{"compound": "LaNbO6Pt", "space_group": "P21/m, monoclinic", "method": "r2SCAN", "magnetic moment [μB per atom]": 0.00}
{"compound": "Li2MnNi5O8", "space_group": "Cmcm, orthorhombic", "method": "r2SCAN+U", "theoretical Eg [eV]": 0.80}
{"compound": "HfLa3O12SrY3", "space_group": "P1, triclinic", "method": "r2SCAN", "magnetic moment [μB per atom]": 0.00}
{"compound": "pseudowollastonite-type BaGeO3", "system": "(100) facet", "method": "r2SCAN", "surface energy σ [J/m^2]": 0.64}
{"compound": "AuCuGeSe3", "space_group": "Pna21, orthorhombic", "method": "r2SCAN+rVV10", "volume per atom [Å³ per atom]": 22.9}
{"compound": "Al2B2Mn3Ru3Y2", "space_group": "Cm, monoclinic", "method": "r2SCAN", "formation energy from the elements [eV per atom]": -0.42}
{"compound": "Cd8SeTe7", "space_group": "F-43m, cubic", "system": "(100) facet", "method": "r2SCAN+rVV10", "surface energy σ [J/m^2]": 0.45}
{"compound": "MoO5Sn", "space_group": "P21/c, monoclinic", "method": "r2SCAN+rVV10", "ρ [g/cc]": 5.82, "decomposition energy (negative if stable) [meV atom⁻¹]": 39, "E_coh [eV per atom]": 5.38}
{"compound": "CoTe", "space_group": "F-43m, cubic", "method": "r2SCAN", "largest atom-resolved magnetic moment [Bohr magnetons]": 2.20, "μ_0M_s [T]": 0.00, "energetic preference for ferromagnetism over the lowest-lying alternative ordering [meV per magnetic atom]": -193.2}
{"compound": "NiPtSi2V2", "space_group": "Pmn21, orthorhombic", "method": "r2SCAN", "ρ [g/cc]": 8.51, "decomposition energy (negative if stable) [meV atom⁻¹]": 17, "E_coh [eV per atom]": 5.52, "total density of states (TDOS) at EF [per eV per atom]": 0.06}
{"compound": "Ga2GeSb", "space_group": "Amm2, orthorhombic", "method": "r2SCAN+rVV10", "ρ [g/cc]": 5.69, "decomposition energy (negative if stable) [meV atom⁻¹]": 56, "E_coh [eV per atom]": 3.28, "total density of states (TDOS) at EF [per eV per atom]": 0.13}
{"compound": "Al3Cu5Hf5Ni7", "space_group": "R3m, rhombohedral", "method": "PBEsol", "formation energy from the elements [eV per atom]": -0.43}
{"compound": "Ti2Mn2FeAl", "space_group": "Cmcm", "system": "(201) surface", "method": "r2SCAN", "surface energy σ [J/m^2]": 2.04}
{"compound": "Fe2(SeO3)3", "space_group": "P1", "method": "r2SCAN+U+rVV10", "volume per atom [Å³ per atom]": 14.1, "experimental value": "Fe2(SeO3)3 (P63/m): volume = 14.04 Å³/atom (293 K, diffraction)"}
{"compound": "PdSi6", "space_group": "P21/m, monoclinic", "method": "r2SCAN", "volume per atom [Å³ per atom]": 18.6}
{"compound": "SrW2O7", "space_group": "P-1", "method": "r2SCAN", "formation energy from the elements [eV per atom]": -2.63}
{"compound": "Al2BaGe", "space_group": "P21/m, monoclinic", "method": "r2SCAN", "magnetic moment [μB per atom]": 0.00}
{"compound": "CaNaSb", "space_group": "Pnma, orthorhombic", "method": "r2SCAN", "magnetic moment [μB per atom]": 0.00}
{"compound": "BrCl4P", "space_group": "P4/nmm, tetragonal", "system": "(301) facet", "method": "r2SCAN+rVV10", "surface energy σ [J/m^2]": 0.21}
{"compound": "Sc2Si", "space_group": "P-62m, hexagonal", "method": "r2SCAN", "largest atom-resolved magnetic moment [Bohr magnetons]": 0.58, "μ_0M_s [T]": 0.37, "magnitude of the spin polarisation P at the Fermi energy [%]": 41, "energetic preference for ferromagnetism over the lowest-lying alternative ordering [meV per magnetic atom]": 23}
{"compound": "MoSe5Sn", "space_group": "P3, trigonal", "method": "r2SCAN+rVV10", "magnetic moment [μB per atom]": 0.00}
{"compound": "C4Cr3Li2O18Sc3", "space_group": "P-1, triclinic", "method": "HSE06", "theoretical minimum direct band gap [eV]": 4.56}
{"compound": "LaLiO6V2", "space_group": "Cmmm, orthorhombic", "method": "r2SCAN", "formation energy from the elements [eV per atom]": -2.90}
{"compound": "O2Si", "space_group": "C2/m, monoclinic", "method": "r2SCAN+U+rVV10", "theoretical Eg [eV]": 6.12, "experimental value": "O2Si (amorphous, fused silica): band gap = 9.0 eV (298 K)"}